Calculated properties

Calculations on SrBaNb2O6 (Fm-3m) with DFT-PBE yield a density of states within about 0.4 eV of the Fermi level of 0.253 states/eV per atom.

With DFT-PBEsol, we obtain for the (110) tetragonal PbSnS₂ surface (P4/mmm, tetragonal) (8.8 Å thick film) an ionization energy of 3.82 eV.

Calculations on a neutral Cu-on-Ga antisite (site 1 of 2) in Cu4InGa3O8 (C2/m) (32-atom cell) with DFT (LDA) yield a mean outward shift of the defect site's first shell of neighbours of 0.039 Å and a largest shift of a host atom of 0.065 Å.

Calculations on the (010) surface of Zr3CN2 (Immm) (9.3 Å film) with DFT (LDA) yield a density of states within about 0.2 eV of the Fermi level of 0.237 states/eV per atom.

Calculations on a neutral Li interstitial in GeSi5 (C2/m) (36-atom cell, Ge-rich) with DFT (LDA) yield a defect formation energy of 0.01 eV.

With DFT-PBE, we obtain for orthorhombic Mg₂Na₂SbAs (Pmma, orthorhombic) (remark: doubtful: it includes the strain energy of another functional's geometry) an energy of formation of -0.57 eV/atom.

Calculations on the (001) tetragonal SnF₂ surface (P4₁2₁2, tetragonal) (10.6 Å thick film) with DFT-PBE yield a surface energy of 0.14 J/m2.

With DFT-PBEsol, we obtain for W2Si3C5 (R3m) a density of states within about 0.4 eV of the Fermi level of 0.280 states/eV per atom.

With DFT-PBEsol, we obtain for CoPdO₂ delafossite a mean Fermi velocity of 4.465 10⁵ m/s.

Calculations on the (100) orthorhombic ZnSiN₂ surface (10.5 Å thick film) with HSE06@PBE yield an electron affinity of 3.08 eV.

With HSE06@PBE, we obtain for a two-dimensional structure of Ga₃Te₂Se (remark: doubtful) an electron affinity of 3.40 eV.

Calculations on Ga substituting for Si (site 1 of 2) in PtPdSi2 (Pmn21) (1 in 16) with optB88-vdW (remark: doubtful: it includes the strain energy of another functional's geometry) yield a substitution energy of -0.42 eV.

With PET-MAD-S 1.6 (machine-learned potential), we obtain for hexagonal Al₂CuSiN₄ (P6̄m2, hexagonal) an energy of formation of -0.72 eV/atom.

With DFT-PBEsol, we obtain for cubic PtCs₂F₆ (Fm3̄m, cubic) a lattice constant a of 8.971 Å. In the lab, PtCs2F6 (Fm-3m) shows a = 9.055 Å (X-ray powder diffraction).

Calculations on tetragonal Na₃AsS₄ (P4̄2₁c, tetragonal) with DFT-PBEsol yield a mean electronic relative permittivity of 4.761 and a long-wavelength refractive index (mean over directions) of 2.182.

Calculations on FeTi (Pm-3m) with DFT (r2SCAN) yield a theoretical band gap of 0.00 eV. When FeTi (Pm-3m) is measured, the band gap is 0 eV (CsCl type, a metal, no gap).

Calculations on the (110) cubic InN surface (3.5 Å thick film) with DFT-PBE yield an ionization energy of 5.40 eV.

With vdW-DF2, we obtain for neutral antisite S on the Se sublattice (SSe) in trigonal In₄Te₂SeS (P3m1, trigonal) (32-site supercell) a theoretical gap between filled and empty levels of 0.163 eV.

With DFT-PBEsol, we obtain for the (100) surface of rammelsbergite (NiAs2) (Pnnm) (11.7 Å film) a surface energy of 1.45 J/m2.

With PW91, we obtain for the (101̄0) wurtzite BeO surface (11.7 Å thick film) a theoretical band gap of 5.69 eV. Experiment gives bulk BeO (wurtzite, P63mc) a band gap of 10.6 eV.

With DFT-PBEsol, we obtain for hexagonal Ge₃Si₃N₈ (P6̄, hexagonal) a theoretical widest gap near the Fermi level of 3.187 eV and a theoretical gap between filled and empty levels of 3.187 eV.

With PBE+D3(BJ), we obtain for the (0001) surface of hexagonal Na3P (P63/mmc) (13.3 Å film) an electron affinity of 2.21 eV.

Calculations on monoclinic Tl₃NSe₂S (Cm, monoclinic) with DFT (r2SCAN) (remark: doubtful: it includes the strain energy of another functional's geometry) yield an energy of formation of 0.04 eV/atom.

Calculations on a sheet of ZnGeBr6 (R3) (1 layer) with revPBE+D3 yield an electron affinity of 5.46 eV.